Calculated properties

NiVTa (space group Amm2, No. 38) by PBE -> average volume per atom 14.0 Å³/atom
Hf3Nb3C4 (space group P3m1) by PBEsol -> average volume per atom 13.9 Å³/atom
AlSn3N (space group Pm-3m, No. 221) by LAK -> average volume per atom 21.8 Å³/atom
PdNi2 (space group I4/mmm) by PBEsol -> average volume per atom 11.9 Å³/atom
FeNiB2 (space group I-4m2), -1.5% biaxial strain in the (110) plane by PBEsol -> average volume per atom 7.6 Å³/atom
Pt2CoSi6 (space group Immm, No. 71) by PBE -> average volume per atom 15.2 Å³/atom
Zr2PbSrO6 (space group Pmm2, No. 25) by PBE+U -> average volume per atom 14.8 Å³/atom
thortveitite-type magnesium diarsenate, biaxial ε∥ = +3%, (010) plane by PBE -> average volume per atom 12.7 Å³/atom [measured: unstrained Mg2As2O7 (C2/m): volume 11.77 Å³/atom (diffraction)]
wurtzite magnesia by SevenNet-0 (machine-learned potential) -> average volume per atom 12.2 Å³/atom [measured: MgO (Fm-3m): volume 9.31 Å³/atom (296 K, diffraction)]
rock-salt SnTe (space group Fm-3m) by PBEsol -> average volume per atom 31.1 Å³/atom [measured: volume 31.55 Å³/atom (diffraction)]
Ni3CoSi4 (space group Pm, No. 6) by PET-OMat-S (machine-learned potential) -> average volume per atom 12.0 Å³/atom
Sn3GeSi2N8 (space group Pm, No. 6), biaxial ε∥ = +2.4%, (001) plane by PBEsol -> average volume per atom 13.8 Å³/atom